{"compound": "Al3NiRhPt", "space_group": "No. 139", "method": "SevenNet-0 (machine-learned potential)", "volume [Å³ per atom]": 13.5}
{"compound": "Zr2TiPd2Ni2As4", "space_group": "Pm", "method": "r²SCAN", "volume [Å³ per atom]": 16.6}
{"compound": "PtNiFe", "space_group": "No. 63", "method": "EAM (force field)", "volume [Å³ per atom]": 11.8}
{"compound": "Ta2Mo4B3C", "space_group": "Amm2", "method": "PET-MAD-S 1.6 (machine-learned potential)", "volume [Å³ per atom]": 11.7}
{"compound": "MnNi4", "space_group": "C2/m", "method": "vdW-DF2", "remark": "doubtful", "volume [Å³ per atom]": 11.8}
{"compound": "ZrSrSb2O8", "space_group": "No. 65", "method": "GGA-PBEsol", "volume [Å³ per atom]": 13.3}
{"compound": "Fe3Pt2Ni", "space_group": "C2/m", "method": "PET-OMat-S (machine-learned potential)", "volume [Å³ per atom]": 13.2}
{"compound": "Hf2TaAu", "space_group": "P4/mmm", "method": "GGA-PBEsol", "volume [Å³ per atom]": 19.1}
{"compound": "SrCuAlN", "space_group": "P4/nmm", "method": "SevenNet-0 (machine-learned potential)", "remark": "doubtful: it relaxed to a cell whose proportions differ from the given one's by over 8%", "volume [Å³ per atom]": 17.6}
{"compound": "trigonal LN", "method": "vdW-DF-cx", "volume [Å³ per atom]": 10.7, "observed": "volume = 10.62 Å³/atom (diffraction)"}
{"compound": "Ba4PBiO", "space_group": "I4mm", "method": "MACE-MPA-0 (machine-learned potential)", "volume [Å³ per atom]": 35.6}
{"compound": "V2CuGa", "space_group": "P21/m", "method": "GGA-PBEsol", "volume [Å³ per atom]": 13.0}
{"compound": "ZnBaSe2", "space_group": "No. 62", "method": "HSE", "volume [Å³ per atom]": 29.6}
{"compound": "Ti2O3", "space_group": "Pbcn", "method": "SevenNet-0 (machine-learned potential)", "volume [Å³ per atom]": 10.3, "observed": "Ti2O3 (R-3c): volume = 10.44 Å³/atom (diffraction)"}
{"compound": "TeP2O6ClF", "space_group": "P3", "method": "r²SCAN+D3(BJ)", "volume [Å³ per atom]": 15.9}
{"compound": "RhNi3Se8", "space_group": "P-3m1", "method": "rVV10", "volume [Å³ per atom]": 19.4}
{"compound": "CoGe", "space_group": "R-3m", "method": "GGA-PBEsol", "volume [Å³ per atom]": 12.0}
{"compound": "NiMoTi4", "space_group": "No. 123", "method": "HSEsol", "volume [Å³ per atom]": 14.8}
{"compound": "Mn3Ta2Si", "space_group": "No. 194", "method": "PET-OMat-S (machine-learned potential)", "volume [Å³ per atom]": 13.2}
{"compound": "AuKS2", "space_group": "No. 127", "method": "GGA-PBEsol", "volume [Å³ per atom]": 24.2}
{"compound": "LiNbO3-type zinc metagermanate", "space_group": "No. 161", "method": "GGA-PBEsol", "volume [Å³ per atom]": 9.6}
{"compound": "InS (indium monosulfide)", "space_group": "No. 166", "method": "r²SCAN+D3(BJ)", "volume [Å³ per atom]": 26.5, "observed": "InS (Pnnm): volume = 23.29 Å³/atom (diffraction)"}
{"compound": "ordered Ta0.25Nb0.75Mo", "space_group": "No. 10", "method": "GGA-PBEsol", "volume [Å³ per atom]": 16.3}
{"compound": "ZnHg2S3", "space_group": "No. 36", "method": "PET-OMat-S (machine-learned potential)", "volume [Å³ per atom]": 24.5}
{"compound": "Sc3Ni2Ga", "space_group": "P4/mmm", "method": "r²SCAN+rVV10", "volume [Å³ per atom]": 16.5}
{"compound": "RbBrF", "space_group": "No. 69", "method": "r²SCAN", "volume [Å³ per atom]": 26.7}
{"compound": "Lu4Te2SeS", "space_group": "P2/m", "method": "GGA-PBEsol", "volume [Å³ per atom]": 23.1}
{"compound": "TaZrHfTiSe8", "space_group": "No. 10", "method": "HSE06+D3(BJ)", "volume [Å³ per atom]": 21.9}
{"compound": "Nb3Y2C4", "space_group": "No. 12", "method": "PET-OMAD-S (machine-learned potential)", "volume [Å³ per atom]": 13.8}
{"compound": "GaAgV2", "space_group": "No. 11", "method": "HSE", "volume [Å³ per atom]": 14.7}
{"compound": "In2Al2GaBP6", "space_group": "No. 8", "method": "r²SCAN", "volume [Å³ per atom]": 20.4}
{"compound": "Pb4At7I", "space_group": "No. 8", "method": "r²SCAN+rVV10", "volume [Å³ per atom]": 44.3}